First-principles data

According to LDA, trigonal Sc2Ge2Te5 (P3m1) (P3m1 order with 29% unlike pairs) has a D(E) averaged from about 0.4 eV below to about 0.4 eV above EF of 0.420 states/eV per atom.

At the optB86b-vdW level, orthorhombic Nb2S3Te (Pmn21) shows a D(E) averaged from about 0.4 eV below to about 0.4 eV above EF of 0.663 states/eV per atom.

According to PBE, orthorhombic NiWSi (Amm2) has a D(E) averaged from about 0.4 eV below to about 0.4 eV above EF of 0.590 states/eV per atom.

At the PBEsol level, hexagonal Nb5TaN6 (P-6m2) shows a D(E) averaged from about 0.4 eV below to about 0.4 eV above EF of 0.144 states/eV per atom.

According to PBE, MnPt (P4/mmm) (+2% biaxial strain in the (001) plane) (remark: doubtful: the run may have ended in a false, metastable or unconverged electronic or spin state) has a D(E) averaged from about 0.4 eV below to about 0.4 eV above EF of 0.426 states/eV per atom, a highest spin magnetic moment among all atomic sites of 4.119 μB, an E_strain of 5.824 meV atom⁻¹ and a direction-averaged in-plane stress σip (positive for tension) of 3.091 GPa. Measurements on unstrained MnPt (P4/mmm) find an ordered moment of 4.3 μB (for Mn, neutron diffraction).

At the LDA level, TaNb3Co8 (P-4m2) (-3% biaxial strain in the (001) plane, other dimensions held) shows a D(E) averaged from about 0.4 eV below to about 0.4 eV above EF of 1.328 states/eV per atom, an E_strain of 46.99 meV atom⁻¹ and a direction-averaged in-plane stress σip (positive for tension) of -22.38 GPa.

According to PBEsol, Nb3CN2 (C2/m) (-2.25% biaxial strain in the (001) plane) has a D(E) averaged from about 0.4 eV below to about 0.4 eV above EF of 0.412 states/eV per atom, an E_strain of 20.54 meV atom⁻¹ and a direction-averaged in-plane stress σip (positive for tension) of -12.93 GPa.

According to PBEsol, rhombohedral V3Al3As8 (R3) has a D(E) averaged from about 0.4 eV below to about 0.4 eV above EF of 0.534 states/eV per atom, a spin polarization P close to the Fermi level of 73.08 % and a highest spin magnetic moment among all atomic sites of 2.223 μB.

At the r2SCAN level, tetragonal Al10RhTi5 (P4mm) shows a D(E) averaged from about 0.4 eV below to about 0.4 eV above EF of 0.472 states/eV per atom.

According to revTPSS, MnFe2 (C2/m) has a D(E) averaged from about 0.4 eV below to about 0.4 eV above EF of 0.984 states/eV per atom and a highest spin magnetic moment among all atomic sites of 1.750 μB.

At the rSCAN level, fcc Co (spins ferromagnetic) shows a D(E) averaged from about 0.4 eV below to about 0.4 eV above EF of 0.743 states/eV per atom, a spin polarization P close to the Fermi level of -67.39 % and a highest spin magnetic moment among all atomic sites of 1.971 μB. When Co (cubic close-packed (fcc), nanocrystalline, Fm-3m) is measured, the ordered moment is 1.8 μB (film, 21.6 nm, for Co, 300 K, SQUID magnetometry).

At the PBEsol level, cubic Fe3O4 (at 8 GPa) shows a D(E) averaged from about 0.4 eV below to about 0.4 eV above EF of 0.508 states/eV per atom, a spin polarization P close to the Fermi level of -55.82 % and a highest spin magnetic moment among all atomic sites of 3.407 μB. Experimentally, Fe3O4 (Fd-3m) at ambient pressure has an ordered moment of 3.7 μB (powder, for Fe, 298 K, B (octahedral) site, room temperature uncertain).

At the LDA level, monoclinic AgS (C2/c) shows a D(E) averaged from about 0.4 eV below to about 0.4 eV above EF of 0.380 states/eV per atom.

At the LDA level, Li2VSe2 (P-4m2) (spins ferromagnetic) shows a D(E) averaged from about 0.4 eV below to about 0.4 eV above EF of 0.515 states/eV per atom, a spin polarization P close to the Fermi level of 65.06 % and a highest spin magnetic moment among all atomic sites of 2.164 μB.

According to PBE+D3(BJ), trigonal Sn4SSe7 (P3m1) (on the lattice of Mo4SSe7) (remark: doubtful) has a D(E) averaged from about 0.4 eV below to about 0.4 eV above EF of 0.635 states/eV per atom.

According to PBE+D3, AlB2As3 (P-3m1) has a D(E) averaged from about 0.4 eV below to about 0.4 eV above EF of 0.346 states/eV per atom.